Simulation summary

alpha-Ti in P63/mmc, -1% uniaxial strain along [0001] by HISS → density of states N(E) averaged over approximately EF ± 0.2 eV 0.503 states/eV per atom, Fermi-surface average of vF 4.588 10⁵ m/s
Cu4HfSc in #123 by DFT-r2SCAN (remark: doubtful) → c-axis Drude plasma frequency 2.008 eV, ρλ figure of merit for c-axis transport 73.75 10⁻¹⁶ Ω m²
VAu3SSe3 in #160 by DFT (LDA) → formation enthalpy -0.10 eV/atom
Ni2SrF6 in #162 by PET-OMat-S (machine-learned potential) → volume 14.3 Å³/atom
Ga2Mo3VC2 in #156 by DFT-PBEsol → density of states N(E) averaged over approximately EF ± 0.2 eV 0.662 states/eV per atom, Hill-averaged shear modulus GH 109.9 GPa, E_VRH 278.2 GPa, C11 313.5 GPa, C12 93.60 GPa, C13 166.8 GPa
Al4Cu in #166 by DFT-r2SCAN → calculated Eg 0.00 eV
InAl2PAs2 in Cm by PET-OMat-S (machine-learned potential) (remark: without LO-TO splitting) → highest-frequency Γ mode without LO–TO splitting 402 1/cm
SrAg5 in F-43m by HISS → volume 21.6 Å³/atom; vs experimental value: SrAg5 (P6/mmm): volume = 21.47 Å³/atom (diffraction)
CuMo in #194 by DFT-HSE06 → density of states N(E) averaged over approximately EF ± 0.2 eV 0.774 states/eV per atom, Fermi-surface average of vF 3.372 10⁵ m/s
1T-HfSe2 in #164, shear strain of +2.4% between the [1-100] and [11-20] directions by r2SCANh → calculated min. direct gap 2.134 eV; vs experimental value: unstrained HfSe2 (1T, P-3m1): smallest direct gap = 2.02 eV (reflectivity)
CsAgHfF6 in P312, +6.75% shear strain between [1-100] and [11-20] by DFT-PBEsol → strain energy 1.367 meV atom⁻¹, shear stress 0.311 GPa
SnBa2O4 in #55 by WC → calculated min. direct gap 2.494 eV
InNa2SbI6 in #146 by DFT-r2SCAN → volume 41.3 Å³/atom
Ir2NbHfCa in #119 by DFT (LDA) (remark: doubtful: it includes the strain energy of another functional's geometry) → formation enthalpy -0.55 eV/atom
TiCu4Te4 in #121, pressure: 4 GPa by TASK → calculated min. direct gap 1.475 eV
Hf2S3Se in Pm by DFT (LDA) → calculated min. direct gap 0.735 eV